First-principles data

PbSnTe2 (space group R-3m)
functional: CHGNet 0.3.0 (machine-learned potential)
remark: without LO-TO splitting
highest Γ-point phonon frequency: 100 cm^-1
measured: Pb0.5Sn0.5Te (alloy, cubic rocksalt, Fm-3m): highest zone-centre phonon 41.13 cm⁻¹ (300 K, inelastic neutron scattering)

ordered Mg0.5Zn0.5Al2S4 (space group F-43m)
functional: MACE-MPA-0 (machine-learned potential)
longitudinal wave velocity of the polycrystalline aggregate: 7.089 km/s
transverse acoustic velocity v_T in polycrystalline form: 3.751 km/s
Debye temperature from elastic constants: 469.9 K

LuMnO3 (space group P6_3cm)
functional: r²SCAN
net magnetization: 0.00 μ_B/atom

FeOCl-type TiNBr, uniaxial [001] strain of -4.5%
functional: GLLB-SC
theoretical band-gap energy: 1.58 eV

La2AlRuSe6 (space group P4/mmm)
functional: LDA
formation energy: -0.92 eV per atom

ordered Hg0.5Zn0.5Te (space group P3m1)
functional: PBE
V/N: 33.5 A^3/atom

Fe3Co7 (space group Amm2), biaxially strained by +2% in the (001) plane
functional: PBEsol
electronic density of states near the Fermi level (within about 0.2 eV): 1.239 states/eV per atom
electron spin polarization in an energy window around E_F: -58.02 %
highest spin magnetic moment among all atomic sites: 2.413 Bohr magnetons
average of the two in-plane principal stresses (tension taken as positive): 5.549 GPa

ordered Mo0.5W0.5SSe (space group P3m1)
functional: r2SCAN+D3(BJ)
V/N: 19.2 A^3/atom

galena (PbS) (space group Fm-3m), uniaxial [110] strain of +3%
functional: PET-OMAD-S (machine-learned potential)
strain energy: 3.128 meV/atom
axial stress under uniaxial loading (tensile positive): 1.327 GPa

Ge3C (space group P-4m2), +2% uniaxial deformation along [100], cell otherwise fixed
functional: PW91
electronic density of states near the Fermi level (within about 0.2 eV): 0.112 states/eV per atom

PbGe5 (space group P2_1), biaxially strained by -2% in the (001) plane
functional: PBEsol
V/N: 22.1 A^3/atom

HfSn3Se6S2, sheet, +1.5% biaxial strain in its plane
functional: optB86b-vdW
electron affinity χ: 6.00 eV

ordered Sn0.5Si0.5C (space group P6_3mc)
functional: PET-OMat-S (machine-learned potential)
formation energy: 0.41 eV per atom

Nb6Zn7 (space group R-3m), biaxially strained by -1.5% in the (0001) plane
functional: LDA
V/N: 14.5 A^3/atom

CoPt3Cu3 (space group Imm2), biaxially strained by +1.5% in the (001) plane
functional: SevenNet-l3i5 (machine-learned potential)
V/N: 13.7 A^3/atom

Mg5Sn2O7 (space group C2/m)
functional: PBEsol
formation energy: -2.19 eV per atom

FePtNi2 (space group C2/m)
functional: PBEsol
electronic density of states near the Fermi level (within about 0.2 eV): 1.298 states/eV per atom
mean Fermi speed: 2.386 10⁵ m/s
electron spin polarization in an energy window around E_F: -71.54 %
highest spin magnetic moment among all atomic sites: 2.836 Bohr magnetons

Li2PNO2 (space group Cmc21)
functional: PBEsol
remark: doubtful
hole effective mass (harmonic mean over directions): 4.850 mₑ

ScAl3O6 (space group R-3)
functional: PBEsol
electron band mass: 2.86 mₑ

YFeF6 (space group P42/m)
functional: PBE+U
V/N: 12.6 A^3/atom

YScSi2O7 (space group C2), -0.5% biaxial strain in the (001) plane
functional: PBE
unit-cell edge length a: 6.716 Å
b-axis length: 8.732 Å
lattice parameter c: 4.757 Å
crystal density: 3.672 g/cm^3
mean NN distance: 1.739 Å
minimum first-shell distance around Sc: 2.118 Å

ordered Al0.5In0.5Sb (space group P-4m2), uniaxial [001] strain of +0.75%
functional: revPBE+D3(BJ)
theoretical band-gap energy: 0.74 eV

HfPtS4 (space group P2/m)
functional: PET-MAD-S 1.6+D3(BJ) (machine-learned potential)
bulk elastic modulus: 40 GPa

Ir2Cu (space group Fm-3m)
functional: LDA
remark: doubtful: it includes the strain energy of another functional's geometry
formation energy: 0.82 eV per atom

SrMg2As2 (space group P-3m1)
functional: PBEsol
V/N: 24.6 A^3/atom

Ga3Al3N5P (space group Cm), +3% biaxial strain in the (001) plane, other dimensions held
functional: PBE+D4
theoretical band-gap energy: 0.00 eV

Al4ZrC4 (space group P-3m1), -1% uniaxial strain along [1-100]
functional: SevenNet-0 (machine-learned potential)
strain energy: 0.911 meV/atom
axial stress under uniaxial loading (tensile positive): -2.446 GPa

ordered Sn0.25Si0.75O2 (space group P2/m), uniaxial [001] strain of -0.75%
functional: r²SCAN
electron band mass: 0.44 mₑ

BaAl4 (space group I4/mmm)
functional: PBE
electronic density of states near the Fermi level (within about 0.2 eV): 0.268 states/eV per atom

CdSnSe2 (space group P-6m2), 1.5 GPa
functional: r2SCAN+rVV10
(V − V_0)/V_0: -6.573 %

body-centered cubic Pb
functional: LDA (VWN)
electronic density of states near the Fermi level (within about 0.2 eV): 0.609 states/eV per atom
mean Fermi speed: 12.65 10⁵ m/s

ordered Ga0.4Al0.6As0.2Sb0.8 (space group Imm2)
functional: MACE-MPA-0 (machine-learned potential)
V/N: 28.5 A^3/atom